DFT results

At the TPSS level, indium antimonide (-0.8% biaxial strain parallel to (110)) shows a computed E$_{gap}$ of 0.00 eV. Experiment gives unstrained InSb (F-43m) a band gap of 0.16 eV.